Calculations on Cd2BeO3 [Imm2] with HSE06 hybrid DFT yield a formation energy from the elements of -1.49 eV per atom.
Experiment gives Ta2O5 (phase not stated) a band gap of 4.0 eV. With r2SCAN+D3(BJ), we obtain for Ta2O5 [Pmmn] a calculated VBM–CBM gap of 2.70 eV.
Measurements on Bi2Se2Te (R-3m) at ambient pressure find a volume of 29.43 Å³/atom (diffraction). Calculations on skippenite (Bi2Se2Te) [R-3m] (at 1.5 GPa) with BLYP+D3(BJ) yield a mean atomic volume of 29.6 Å³/atom.
With r2SCAN meta-GGA, we obtain for Al3GaN2As2 [P3m1] (remark: without LO-TO splitting) a highest-frequency Γ mode without LO–TO splitting of 698 cm^-1.